DFT results

compound, space group, method, result, expt.
Y4Bi2Sb, I-42d, r2SCAN+rVV10, density of states at the Fermi level with spin-orbit coupling 0.41 per eV per atom, -
Gd4B4O11F2, C2/c, r2SCAN, elastic stiffness C11 273 GPa; elastic stiffness C12 95.1 GPa; elastic stiffness C13 88.7 GPa; elastic stiffness C22 264 GPa; elastic stiffness C23 117 GPa; elastic stiffness C33 254 GPa, -
PdPtB, Fdd2, r2SCAN, imaginary part of the dielectric constant due to interband transitions at 0.5 eV 71; imaginary part of the dielectric constant due to interband transitions at 0.75 eV 42; imaginary part of the dielectric constant due to interband transitions at 1 eV 31; imaginary part of the dielectric constant due to interband transitions at 1.25 eV 23; imaginary part of the dielectric constant due to interband transitions at 1.5 eV 23; imaginary part of the dielectric constant due to interband transitions at 2 eV 17, -
LiAg2ScF6, P21/c, r2SCAN, effective mass mn* for electrons 4° away from the a axis 0.53 mₑ; me* at 4° from the ab-plane normal 0.54 mₑ; electron effective mass along the b axis 0.55 mₑ, -
CsAgZnSe2, Cmme, r2SCAN+rVV10, electron effective mass 0.29 mₑ, -
V4CrAl, P2/m, r2SCAN, average net Bader charge per V atom 0.17 e; average net Bader charge per Cr atom -0.35 e; average net Bader charge per Al atom -0.31 e, -
CuGaGe13Si17, Pm, r2SCAN, atomic volume 21.1 Å^3/atom, -
Ti4TaAl3, P4/mmm, r2SCAN, abs(CQ) for Ta 742 MHz; position of the highest-frequency peak in the tantalum NQR spectrum 159 MHz, -
Ba2Mg6In3, P-62m, r2SCAN, avg. Bader vol. (Ba) 31.4 Å3; avg. Bader vol. (Mg) 16.4 Å3; avg. Bader vol. (In) 58.1 Å3, -
Sc3Zn2Sn, Cmmm, r2SCAN, volume-normalised absorption cross-section of a small spherical particle in water over 400–700 nm 15 μm²/μm³; volume-normalised absorption cross-section of a small spherical particle in water over 700–1350 nm 4.0 μm²/μm³, -
KBr2F8, C2/m, r2SCAN+rVV10, electron effective mass 5.50 mₑ, -
TaNbSi2As2, P4mm, r2SCAN, heat of formation -0.60 eV per atom, -
ZrAgSn, Pnma, r2SCAN, density of states at the Fermi level with spin-orbit coupling 0.38 per eV per atom, -
HfZrRh, P4/mmm, r2SCAN, bulk resistivity times mean free path along the axis where the product is largest 17.2 ×10⁻¹⁶ Ω m², -
YMn2GeN, Cmcm, r2SCAN, bulk resistivity times mean free path along the axis where the product is largest 383 ×10⁻¹⁶ Ω m², -
CaAl4S7, Pmn21, r2SCAN, shear modulus μ 17.9 GPa; E 42.2 GPa; Poisson's ratio 0.18; theoretical density 2.15 g/cc; bulk modulus −V(∂P/∂V) 21.8 GPa; universal anisotropy factor AU 0.36, -
ZrWB2, Amm2, r2SCAN, "plasma energy 3.30 eV; square root of the mean-square Fermi velocity 5.15 ×10⁵ m/s; ρ0λ product 24.8 ×10⁻¹⁶ Ω m²; ħω_p,min 2.87 eV; largest intraband plasma frequency 3.80 eV; figure of merit ρλ along the optimal transport axis 19.4 ×10⁻¹⁶ Ω m²", -
Ac4FeOS6, Cm, r2SCAN, average net Bader charge per Fe atom 0.85 e; average net Bader charge per Ac atom 2.13 e; average net Bader charge per O atom -1.47 e; average net Bader charge per S atom -1.31 e, -
La2RuRhB2N2, P-4m2, r2SCAN, intensity reflection coefficient at 450 nm 37 %; intensity reflection coefficient at 550 nm 43 %; intensity reflection coefficient at 633 nm 47 %; intensity reflection coefficient at 650 nm 47 %, -
C8H8Br2N2O3, Cc, r2SCAN+rVV10, E_hull 472 meV atom⁻¹; E_coh per atom 4.52 eV per atom; theoretical density 2.26 g/cc, -
NiIrGaAl, P4mm, r2SCAN, real relative permittivity (n² − k²) at 633 nm -3.4; imaginary part of the dielectric function at 633 nm 10, -
CsAgInF6, Imma, r2SCAN, computed band-gap energy 0.79 eV, -
GdRu2Ge2, I4/mmm, r2SCAN, magnetization 0.94 T; P(EF) -9 %, "saturation moment per atom 1.4 μB (in a saturating field, 2 K, vibrating-sample magnetometry)"
MgTe3O8, C2/c, r2SCAN, mn* at 11° to the bc-plane normal 0.35 mₑ; electron effective mass at 11° from the c axis 0.66 mₑ; electron effective mass along the b axis 0.84 mₑ, -
Ba2P7Cl, P21/m, r2SCAN+rVV10, EFG tensor eigenvalue Vzz for Cl 1.63 ×10²¹ V/m²; Cl-site field-gradient asymmetry parameter 0.47; abs(CQ) for Cl 3.23 MHz; position of the highest-frequency peak in the chlorine NQR spectrum 1.67 MHz, -
V2Rh3In, P4/mmm, r2SCAN, imaginary part of the dielectric constant due to interband transitions at 3 eV 22; imaginary part of the dielectric constant due to interband transitions at 5 eV 9.1, -
AgInSn, Ima2, r2SCAN, volume-normalised absorption cross-section of a small spherical particle in water over 400–700 nm 8.6 μm²/μm³; volume-normalised absorption cross-section of a small spherical particle in water over 700–1350 nm 1.9 μm²/μm³, -
PbMgF6, R-3, r2SCAN, average net Bader charge per Pb atom 2.57 e; average net Bader charge per Mg atom 1.80 e; average net Bader charge per F atom -0.73 e, -
Sr2NpPuO6, P21/c, r2SCAN, μ_Np 2.56 μB; μ_Pu 3.62 μB, -
Hf2ZrNi9, P4/mmm, r2SCAN, atomic volume 12.7 Å^3/atom, -
Ba4HfNb9O18, P4/mmm, r2SCAN, atomic volume 13.5 Å^3/atom, -
PtCu2Zn, P4/mmm, r2SCAN, Pt 5d partial density of states at the Fermi level per eV per Pt atom 0.16; Cu 3d partial density of states at the Fermi level per eV per Cu atom 0.050; Zn 3d partial density of states at the Fermi level per eV per Zn atom 0.009, -